With HSEsol, we obtain for orthorhombic BaAl₂TeSe₃ [Aem2] a volume of 29.7 Å³ per atom. With HSE06, we obtain for K2ZnSiS4 [I-4] a volume of 24.9 Å³ per atom. With r²SCAN+rVV10, we obtain for ReCl4 [P2/c] a volume of 24.5 Å³ per atom. Calculations on Lu2O3 [R-3c] with PBE yield a volume of 13.9 Å³ per atom. Experiment gives Lu2O3 (I213) a volume of 13.94 Å³/atom (diffraction). Calculations on Cr3RhS6 [P-1] with PBE yield a volume of 16.2 Å³ per atom. With r2SCAN, we obtain for trigonal NaWAsO₆ [P312] a volume of 12.4 Å³ per atom. With r2SCAN, we obtain for NiAs-type FeN a volume of 8.7 Å³ per atom. As measured, it has a volume of 7.29 Å³/atom (diffraction). With r2SCAN, we obtain for D03 Ti₃Nb a volume of 17.7 Å³ per atom.